First-principles data

HSE12s gives AlZn2PdBa [Imm2] (P = 2 GPa) a volume of 22 Å³/atom.

HISS+SOC gives Ru2LaSiAs [I4mm] (P = 4 GPa) a volume of 17 Å³/atom.

rev-vdW-DF2 predicts that Hf2Ge [I4/mcm] has a volume of 19 Å³/atom.

Experimentally, NiS2 (Pa-3) has a volume of 15.24 Å³/atom (135 K, diffraction). DFT (LDA) predicts that vaesite (NiS2) has a volume of 14 Å³/atom.

DFT-PBEsol predicts that AlTi2C [R3m] has a volume of 14 Å³/atom.

DFT-HSE06 gives 2H-SiGe (P = 2 GPa) a volume of 21 Å³/atom.

When unstrained TiPd3 (Pm-3m) is measured, the volume is 13.94 Å³/atom (diffraction). MEAM (force field) gives L12 TiPd3 [Pm-3m] (+1.5% uniaxial strain along [111]) a volume of 15 Å³/atom.

DFT-PBEsol predicts that In7PAs4Sb2 [R3m] has a volume of 30 Å³/atom.